First-principles data

Q: What does HSE06 give for InTlS2-III?
A: The calculated least direct gap is 2.02 eV and the calculated band gap with spin-orbit coupling is 0.75 eV.
When InTlS2 (monoclinic layered, C2/c) is measured, the smallest direct gap is 2.28 eV (300 K, optical measurements) and the band gap is 2.23 eV (300 K, optical measurements).

Task: estimate the r2SCAN+rVV10 result for CdCu2SiTe2Se2 (C2, no. 5).
Answer: shear modulus 24 GPa and Young's modulus 65 GPa

Q: What does r²SCAN give for CdAg7 (Fm-3m, no. 225)?
A: The net moment is 0.0 μB/atom.

Q: What does r²SCAN give for the (114) surface of LiNd2S3 (Immm)?
A: The surface energy is 0.7 J/m2.

Task: estimate the r²SCAN result for La4TlSe3 (I4/mmm, no. 139).
Answer: volume 30 Å³/atom

Task: estimate the derived from AMSET without the carriers' screening of phonons (r2SCAN's bands fitted to HSE06's, with spin-orbit coupling), and from the phonons' Boltzmann equation (r2SCAN) result for GaCdCuS3 (Cm, no. 8).
Answer: peak figure of merit with electrons at 900 K for the lattice scaled from 300 K 0.271

Q: What does r²SCAN give for MnFe4 (Fmmm)?
A: The calculated band gap is 0.0 eV.

Q: What does perturbation theory (r2SCAN) give for AlHg2CuS4 (I-4, no. 82) (temperature: 600, bands: hse06, carriers: holes, doping: 19)?
A: The electronic permittivity, as AMSET was given it is 8.4.

Task: estimate the r2SCAN, for one domain at 0 K result for ferroelectric NaNO2.
Answer: size of the longitudinal piezoelectric coefficient d along c 0.8 pC/N

Task: estimate the a photodiode's simulation (drift-diffusion, with HSE06's gap and AMSET on r2SCAN's bands) result for Ba2LaAg5Se6 (C2/m).
Answer: photodiode bandwidth 0.91 GHz, bandwidth-efficiency product 0.91 GHz, saturation current density 79.8 A/cm² and quantum efficiency at 355 nm 100 %

Q: What does r2SCAN+rVV10 give for ordered Mg0.25Cd0.5Zn0.25Te (I-4, no. 82)?
A: The density is 5.26 g/cm³, the energy above competing phases is 8 meV/atom and the cohesive energy is 2.66 eV/atom.

Task: estimate the r2SCAN+rVV10, for one domain at 0 K result for MnZn3S4 (P3m1, no. 156).
Answer: size of the longitudinal piezoelectric coefficient d along c 2.6 pC/N

Q: What does strained cells' levels (r2SCAN, without spin-orbit coupling) give for CuTlPSe3 (P2_1/c, no. 14)?
A: The holes' deformation potential is 1.0 eV.

Task: estimate the r²SCAN result for YSi2 (Cmmm, no. 65).
Answer: shear modulus 57 GPa and Young's modulus 140 GPa

Q: What does Boltzmann equation in r2SCAN+U give for CrErTeO6 (P-31c, no. 163) (remark: without scattering by spins)?
A: The ratio of the best direction's lattice thermal conductivity to the worst's at 300 K by the Boltzmann equation in r2SCAN+U is 1.19, the lattice thermal conductivity in its worst direction at 300 K by the Boltzmann equation in r2SCAN+U is 11.14 W/(m K) and the mean lattice thermal conductivity in r2SCAN+U at 300 K is 12.54 W/(m K).

Task: estimate the r2SCAN, from the optical spectrum result for Ta2C (Pbcn, no. 60).
Answer: plasma energy of the free electrons 2.85 eV

Q: What does r²SCAN give for Ca2PtN2 (I4/mmm)?
A: The volume is 16 Å³/atom.

Task: estimate the B3LYP result for Al5O6(BO3) (Cmc21).
Answer: net moment 0.0 μB/atom

Task: estimate the r²SCAN result for ThZnAsN (P4/nmm).
Answer: net moment 0.0 μB/atom

Q: What does r²SCAN give for Nb6SiC3 (P2_1/m, no. 11)?
A: The shear modulus is 105 GPa and the Young's modulus is 275 GPa.

Q: What does r²SCAN give for a (100) slab of ordered Mg0.4Cd0.2Zn0.4Se (Imm2, no. 44)?
A: The surface energy is 0.5 J/m2.

Task: estimate the r2SCAN, quasi-harmonic to first order result for BaSi6N8 (Imm2, no. 44).
Answer: mean linear thermal expansion at 300 K by r2SCAN 3.2 10⁻⁶/K, mean linear thermal expansion from 300 to 1000 K by r2SCAN 4.6 10⁻⁶/K, mean Grüneisen parameter at 300 K by r2SCAN 0.79 and thermal pressure coefficient at 300 K by r2SCAN 1.58 MPa/K

Task: estimate the r2SCAN+U result for Ga2Fe9O12 (P-1, no. 2).
Answer: volume 10 Å³/atom

Q: What does Boltzmann equation in r2SCAN give for ScPb2SbO6 (C2/c, no. 15)?
A: The mean width of the phonons, as a share of their frequency, at 300 K by the Boltzmann equation in r2SCAN is 8.50 %.